First-principles data

When ScPO4 (I41/amd) is measured, the optical gap is 7.5 eV (powder, exciton peak in VUV luminescence excitation spectrum).
Q: What does HSE give for ScPO4 in Cmcm, orthorhombic?
A: The calculated bandgap is 5.44 eV.

Task: estimate the r²SCAN result for Li2Sr2Hg in I4/mmm.
Answer: spectral width of the hyperbolic region 0.00 eV, chroma 10, L* colour parameter 85, CIELAB red–green component 2, CIELAB yellow-blue coordinate b* 9 and minimum plasma energy over polarizations 4.26 eV

Task: estimate the PBEsol, harmonic result for YSnGe in Cmcm, orthorhombic (element: Sn).
Answer: DFT-PBEsol per-axis ⟨u²⟩^(1/2) of Sn at T = 298 K 0.091 Å

Q: What does r2SCAN with spin-orbit coupling give for InGeTe in R-3m, rhombohedral?
A: The E_inv (r2SCAN, negative for inverted bands) is -0.35 eV.